LiSbSe2 in R-3m
functional: r2SCAN
K0: 42 GPa

Zr4Co4Si7 in I4/mmm, (100) face, treated as non-magnetic
functional: r2SCAN
surface formation energy: 2.20 J m⁻²

Li2Sr2Nb3O10 in I4/mmm
functional: PBEsol+DMFT at 600 K
relative DMFT spectral weight of the magnetic ions at the poorer gap edge (taken as 0 for no gap or a gap set by a wide band): 0.00 %

Pb3SiTe4 in Pm-3m
functional: HSE06
computed smallest direct gap: 0.45 eV

hexagonal Mg2Ni
functional: PBEsol+DMFT at 600 K with a fixed double counting, paramagnetic
DMFT bandgap Eg in the PM phase: 0.0 eV
DMFT mass renormalization: 1.13
DMFT Sommerfeld coefficient per mole of formula units: 3.6 mJ/(mol K²)
maximum DMFT instantaneous local moment √⟨m_z²⟩: 0.85 μB
largest long-lived local moment along one axis in paramagnetic DMFT: 0.04 μB

ZnCo2O3(O2) in C2/m
functional: r2SCAN
computed band gap volume deformation potential: -0.36 eV
pressure coefficient of the energy gap (dE_g/dp): 3.1 meV per GPa
computed volume deformation potential of the minimum direct band gap: 0.26 eV

Th3MgC in Pm-3m
functional: r2SCAN
E_f: -0.17 eV per atom

rhombohedral Bi2Te3 in R-3m
functional: r2SCAN+rVV10
E_f: -0.27 eV per atom
experiment: formation enthalpy = -79.1 kJ/mol (at 298 K, by electromotive force measurements)

Co2Al5 in P63/mmc
functional: PBEsol
G: 90 GPa
E-modulus: 222 GPa

Nb3Co2Si in Fd-3m
functional: r2SCAN
D_calc: 8.16 g cm⁻³
energy relative to the most stable decomposition products: 64 meV atom⁻¹
energy of cohesion: 5.91 eV per atom
density of states at the Fermi energy: 0.75 per eV per atom

orthorhombic CaTiO3 in Pnma
functional: HSE06
volume per atom: 11.1 Å3/atom
experiment: volume = 11.17 Å³/atom (diffraction)

Nb2CoB2 in P4/mbm
functional: r2SCAN
volume per atom: 11.3 Å3/atom